DFT results

formula & symmetry & system & theory & result & experiment \\
\hline
UCl₄F & I4/m, No. 87 & - & r2SCAN+rVV10 & formation energy per atom -2.34 eV per atom & - \\
Mn₃TeO₈ & Cmc2₁, No. 36 & - & r2SCAN+U & CBM effective mass 6.20 m_e & - \\
Pd₃Cu₂Zn₄ & C2/m, No. 12 & - & r2SCAN meta-GGA & plasma frequency 7.19 eV; rms electron group velocity at E_F 9.92 ×10⁵ m/s; resistivity–mean free path product (ρλ) 9.74 ×10⁻¹⁶ Ω m²; lowest plasma frequency ω_p 6.35 eV; Drude plasma energy (maximum over directions) 7.97 eV; ρ × λ (best axis) 8.14 ×10⁻¹⁶ Ω m² & - \\
NiIr₂F₈ & C2/m, No. 12 & iridium-193 Mössbauer spectra & r2SCAN meta-GGA & Ir IS vs. Ir metal -1.54 mm/s & - \\
SnBr₂ & P6₃/m, No. 176 & - & HSE06 hybrid DFT & theoretical E_g 3.19 eV & SnBr2 (Pnma): band gap = 3.5 eV (single crystal, 300 K, optical absorption) \\
Ba₆AsP₃ & R3, No. 146 & - & r2SCAN+rVV10 & CBM effective mass 0.31 m_e & - \\
VRhIrZn & Pmm2, No. 25 & - & r2SCAN meta-GGA & relative change in magnetic moment per unit volumetric strain, (dM/M)/(dV/V) 1.45; bulk modulus under hydrostatic loading 233 GPa & - \\
Ca2Cu3AgAl4 & P-4m2 & - & r2SCAN meta-GGA & plasma frequency 5.91 eV; rms electron group velocity at E_F 7.28 ×10⁵ m/s; resistivity–mean free path product (ρλ) 10.7 ×10⁻¹⁶ Ω m²; lowest plasma frequency ω_p 4.42 eV; Drude plasma energy (maximum over directions) 6.53 eV; ρ × λ (best axis) 8.78 ×10⁻¹⁶ Ω m² & - \\
La₂TaRh₃As₄ & P-4m2, No. 115 & - & r2SCAN meta-GGA & μ_Ta 0.36 μB & - \\
Ag5CdCl12 & P-1 & - & r2SCAN+rVV10 & hole effective mass at 4° from [1−10] 7.2 m_e; hole effective mass at 12° from [111] 22 m_e & - \\
CsTe₂O₆ & R-3m, No. 166 & - & r2SCAN meta-GGA & CBM effective mass 0.28 m_e & - \\
K₂PdP₂ & Cmcm, No. 63 & - & r2SCAN+rVV10 & bulk modulus 28 GPa & - \\
Hg2TiV2S6 & C2/m & - & r2SCAN+rVV10 & NN V–S separation 2.36 Å; NN Ti–S separation 2.38 Å; nearest-neighbour Hg–Hg distance 2.86 Å & - \\
Cs₄BiH & C2/c, No. 15 & - & r2SCAN+rVV10 & 5p orbital population per Cs atom (occupied states) 6.0; band center ε_5p − E_VBM of occupied Cs states -10.13 eV; 6s orbital population per Bi atom (occupied states) 1.8; band center ε_6s − E_VBM of occupied Bi states -8.89 eV; 6p orbital population per Bi atom (occupied states) 4.7; band center ε_6p − E_VBM of occupied Bi states -0.38 eV & - \\
Mn2FeAuN & P4/mmm & - & r2SCAN meta-GGA & cell volume per atom 12.5 Å³/atom & - \\
KPbGaF₆ & P312, No. 149 & - & r2SCAN shifted to the HSE06 gap & ordinary-ray index of refraction at a wavelength of 589 nm 1.54; n_c(589 nm) 1.50 & - \\